Simulation summary

* ordered Sr<sub>0.5</sub>Ca<sub>0.5</sub>TaO<sub>3</sub> (#121), pressurized to 12 GPa: LDA DOS near E<sub>F</sub> (about ±0.2 eV) 0.263 states/eV per atom
* MnFe (#123), ε<sub>biax</sub> = -1.5% in the (100) plane: PBEsol (remark: doubtful; without LO-TO splitting) highest optical phonon frequency at Γ 188 1/cm
* CoRh<sub>2</sub>NiAl<sub>4</sub> (#107): r²SCAN+rVV10 calculated E<sub>g</sub> 0.00 eV
* ordered In<sub>0.25</sub>Ga<sub>0.25</sub>Al<sub>0.5</sub>P (#111), uniaxially strained by -2.4% along [001]: GFN1-xTB (tight binding) V/N 22.5 A^3/atom
* S (#154), ε<sub>biax</sub> = +1.5% in the (0001) plane: rev-vdW-DF2 hole effective mass m<sub>h</sub>* harmonically averaged over directions 1.605 m0, energy relative to the unstrained structure 0.572 meV per atom, mean in-plane stress σ<sub>∥</sub> (positive = tensile) 0.347 GPa
* cubic HfO<sub>2</sub>: SevenNet-0 (machine-learned potential) V/N 10.9 A^3/atom; vs lab value: volume = 11.15 Å³/atom (diffraction)
* In2Sc5AlN8 (P3m1): PBE hole effective mass m<sub>h</sub>* harmonically averaged over directions 0.966 m0
* MnFeNi (#42): MEAM (force field) V/N 11.8 A^3/atom